DFT results

With revPBE, we obtain for A15 Nb3Ge (space group Pm-3n) a net spin moment of 0.00 μ_B/atom.
Calculations on zinc-blende AlAs (space group F-43m) with PBE+D3 yield a static dielectric constant ε_0 of 11.2. When it is measured, the static permittivity is 10.06 (300 K, derived from the measured refractive index).